First-principles data

## Ga4AlP5 in I-4, tetragonal
DFT-LDA results
volume: 19.7 Å³ per atom

## Pt4Al in I4/m, tetragonal
PET-OMat-S (machine-learned potential) results
volume: 15.3 Å³ per atom

## ZrS in Cmcm, orthorhombic
DFT-LDA results
volume: 16.7 Å³ per atom
expt.: ZrS (P4/nmm): volume 19.88 Å³/atom (diffraction)

## Cs3Rb3Au2Br4 in C2/m, monoclinic
GGA-PBEsol results
volume: 43.2 Å³ per atom

## ZnSeF in C2
MACE-MPA-0+D3(BJ) (machine-learned potential) results
volume: 20.1 Å³ per atom

## rhombohedral perovskite LaCoO3
GGA-PBEsol results
volume: 10.8 Å³ per atom
expt.: LaCoO3 (Pm-3m): volume 11.15 Å³/atom (diffraction)

## In4Al2N5As in P3m1, trigonal
GGA-PBEsol results
volume: 15.6 Å³ per atom

## NbAu2 in I4/mmm, tetragonal
MACE-MPA-0 (machine-learned potential) results
volume: 17.9 Å³ per atom
expt.: NbAu2 (P6/mmm): volume 16.89 Å³/atom (diffraction)